crystal; symmetry; system; theory; remark; result; experimental value
ZrO2; #137; +4.5% [001]/[100] shear strain; DFT (PBE); doubtful; hole effective mass (harmonic mean over directions) 1.642 m0; -
In2GaAsSb2; #6; -; DFT (PBE); -; cell volume per atom 32.0 Å^3/atom; -
cubic GeTe; Fm-3m; -; DFT (PBE); -; formation energy from the elements -0.07 eV per atom; GeTe (R3m): formation enthalpy -49.6 kJ/mol (at 298 K)
Fe2AsI; #187; lattice fixed to that of Fe2AsBr; DFT (PBEsol); -; "density of states within about 0.2 eV of the Fermi energy 0.933 states/eV per atom; Fermi-surface average of v_F 1.859 10⁵ m/s; near-E_F spin polarization -56.62 %; highest spin magnetic moment among all atomic sites 1.722 μB"; -
2H-MoTe2; P63/mmc; +0.5% uniaxial strain along [11-20]; rev-vdW-DF2; -; computed energy band gap 0.64 eV; unstrained MoTe2 (2H, P63/mmc): band gap 1.0 eV (bulk, indirect)
SnGe7Si4; #8; -1.5% (010) biaxial strain; DFT (PBE); -; "longest Si bond length in the first coordination shell 2.541 Å; ε_⊥ (normal to the (010) plane) 0.743 %"; -
Sr2ZrPbO6; P4/mmm; -; DFT (PBEsol); -; cell volume per atom 14.7 Å^3/atom; -
BiSbTe3; -; two-dimensional (2D) nanosheet; DFT (PBE); -; valence band maximum below the vacuum level 5.16 eV; -
CdS; #186; -; HSE06@PBE; -; computed minimum direct band gap 1.940 eV; CdS (cubic, F-43m): band gap 2.41 eV
Ba2Mn2Sb3Bi; #71; +3% (001) biaxial strain; DFT (PBE); -; cell volume per atom 32.3 Å^3/atom; -
Zr3Zn; #25; -; DFT (PBE); -; formation energy from the elements -0.03 eV per atom; -
MnWC2; #38; -; DFT (PBEsol); -; formation energy from the elements 0.57 eV per atom; -
InAl2As3; #156; -; r2SCAN meta-GGA; -; computed minimum direct band gap 1.390 eV; -
Mo2VReS8; #25; -1.2% (010) biaxial strain; DFT-LDA; -; density of states within about 0.4 eV of the Fermi energy 0.388 states/eV per atom; -
Hf2V2WMo; #12; -; DFT (PBE); -; lowest optical phonon frequency at Γ (imaginary shown as negative) 122.4 cm^-1; -
In3GaP2As2; #25; -; GW (G0W0 from PBE); -; computed minimum direct band gap 0.702 eV; -